Computed values

Compound & Symmetry & System & Functional & Remark & Result & experiment \\
\hline
MgSnS$_2$ & P4mm, no. 99 & - & optB86b-vdW & - & calculated band gap E$_g$ 0.7 eV & - \\
PbSiCSn & P3m1, no. 156 & - & MACE-MPA-0 (machine-learned potential) & - & formation energy 0.1 eV atom⁻¹ & - \\
CdZn$_5$S$_6$ & P3m1, no. 156 & (0001) plane strained biaxially by +2% & PET-OMat-S (machine-learned potential) & - & V/N 22 Å³/atom & - \\
LiNbO3-type magnesium metasilicate & - & - & DFT-PBEsol & - & V/N 9 Å³/atom & MgSiO3 (Pbca): volume = 10.40 Å³/atom (diffraction) \\
ordered In$_{0.5}$Al$_{0.5}$ScO$_3$ & R3, no. 146 & (0001) plane strained biaxially by +0.5% & DFT-PBEsol & - & calculated band gap E$_g$ 3.7 eV & - \\
RbBiSe$_2$ & R$\bar{3}$m, no. 166 & - & MACE-MPA-0 (machine-learned potential) & - & bulk modulus B$_0$ 30 GPa & - \\
CuSe (cupric selenide) & P4$_2$/mmc, no. 131 & - & DFT-PBEsol & - & V/N 21 Å³/atom & CuSe (P63/mmc): volume = 19.31 Å³/atom (diffraction) \\
PrFe$_4$P$_6$ & C2/c, no. 15 & - & DFT-PBE & - & V/N 14 Å³/atom & - \\
AgCrS$_2$ (silver chromium disulfide) & C2/m, no. 12 & (001) plane strained biaxially by -2.4% & DFT-PBEsol & - & V/N 18 Å³/atom & unstrained AgCrS2 (R3m): volume = 17.93 Å³/atom (4 K, diffraction) \\
Sn$_2$GeSeTe$_2$ & P3m1, no. 156 & - & HSE06@PBE & doubtful: the gap is so narrow that the bands may be crossed or inverted & calculated band gap E$_g$ 0.1 eV & - \\
PdRuGe & P6$_3$/mmc, no. 194 & - & DFT-PBEsol & - & average DOS within approximately ±0.2 eV of the Fermi level 0.777 states/eV per atom & - \\
BiSbSe$_3$ & R3m, no. 160 & - & PET-OMat-S+D3(BJ) (machine-learned potential) & - & V/N 27 Å³/atom & - \\
orthorhombic osmium diboride & - & pressure: 12 GPa & WC & - & average DOS within approximately ±0.2 eV of the Fermi level 0.206 states/eV per atom & - \\
zinc blende Si$_{0.5}$Ge$_{0.5}$ & F$\bar{4}$3m, no. 216 & - & DFT-PBE & - & G$_{VRH}$ 55.28 GPa; E$_{VRH}$ 133.0 GPa; C11 130.3 GPa; C12 46.75 GPa; C44 66.70 GPa & - \\
Ba$_2$SrTi$_3$O$_9$ & Pmm2, no. 25 & under uniaxial strain of +1% in the [010] direction & DFT-r2SCAN & - & V/N 13 Å³/atom & - \\
fluorite-type PtSn$_2$ & Fm$\bar{3}$m, no. 225 & - & PBEsol+SOC & - & average DOS within approximately ±0.2 eV of the Fermi level 0.372 states/eV per atom; mean Fermi velocity ⟨v$_F$⟩ 8.223 10⁵ m/s & - \\